We ran PET-OMat-S (machine-learned potential) on Nb2CoAlS2 [Pm] (-1.5% uniaxial strain along [100]) and found that its volume per atom is 15.3 Å^3/atom. When Sc2GaAlN4 [P4mm] is calculated with PBEsol, the volume per atom is 10.2 Å^3/atom. When Ti2N2S [Cmc21] (at 2 GPa) is calculated with PET-MAD-S 1.6 (machine-learned potential), the volume per atom is 17.6 Å^3/atom. We ran r2SCAN on LuAlO3 [Imma] and found that its volume per atom is 9.9 Å^3/atom. When ordered MoSe1.5Te0.5 [Imm2] is calculated with rev-vdW-DF2, the volume per atom is 21.7 Å^3/atom. When InBi [Immm] (+1% uniaxial strain along [100]) is calculated with PBEsol, the volume per atom is 29.2 Å^3/atom. In experiments on unstrained InBi (P4/nmm), the volume is 29.88 Å³/atom (diffraction). When Mg2Ni [C2/m] (at 20 GPa) is calculated with EAM (force field), the volume per atom is 17.8 Å^3/atom. In the lab, Mg2Ni (P6222) at ambient pressure shows a volume of 17.25 Å³/atom (diffraction). We ran PBEsol on Cr2WMoN4 [P3m1] (-2.4% biaxial strain in the (0001) plane) (remark: doubtful) and found that its volume per atom is 8.7 Å^3/atom. When Ga2AlAsSb2 [Imm2] (-1% biaxial strain in the (001) plane) is calculated with PET-MAD-S 1.6 (machine-learned potential), the volume per atom is 26.6 Å^3/atom. When cubic CsSnI3 [Pm-3m] is calculated with PET-OMat-S (machine-learned potential), the volume per atom is 50.0 Å^3/atom. Experiment gives CsSnI3 (Pnma) a volume of 43.59 Å³/atom (300 K, diffraction). When SnSi5 [P3m1] is calculated with PBE, the volume per atom is 22.8 Å^3/atom. We ran GFN1-xTB (tight binding) on NbSnSi4Ge6 [C222] and found that its volume per atom is 23.3 Å^3/atom. When GeSnSTe [P4/mmm] (at 2 GPa) is calculated with LDA, the volume per atom is 23.8 Å^3/atom. We ran AM05 on Pd4GeTi [P-6m2] (at 3 GPa) and found that its volume per atom is 14.4 Å^3/atom. We ran PET-OMAD-S (machine-learned potential) on Sr2BN2Br [R-3m] and found that its volume per atom is 21.1 Å^3/atom. We ran PBEsol+U on MgZnO2 [P3m1] and found that its volume per atom is 11.9 Å^3/atom.